Simulation summary

| Formula | Symmetry | Case | Functional | Remark | Net magnetic moment [μB per atom] | experiment |
|---|---|---|---|---|---|---|
| InVTe4 | P2/m | (001) biaxial strain, ε = +2.25% | PBE+D3(BJ) | - | 0.14 | - |
| dysprosium dialuminide | Fd-3m | - | r2SCAN | - | 1.64 | net moment 3.32 μB/atom (give or take 0.1, extrapolated to infinite field, at 2 K, by magnetometry, on a polycrystal) |
| V6Ni16P7 | Fm-3m | - | PBE | - | 0.31 | - |
| Mg2LaNi9 | R-3m | - | LAK | doubtful | 0.32 | - |
| Sr2FeAlO5 | Ima2 | - | PBE+U | - | 0.00 | - |
| MgTl2FeF7 | Imma | - | PBE+U | - | 0.46 | - |
| PtSnV2Se8 | P3m1 | -2% biaxial strain in the (0001) plane | rev-vdW-DF2 | - | 0.18 | - |
| FeI2 | P-3m1 | -4.5% biaxial strain in the (0001) plane | LDA | - | 0.00 | - |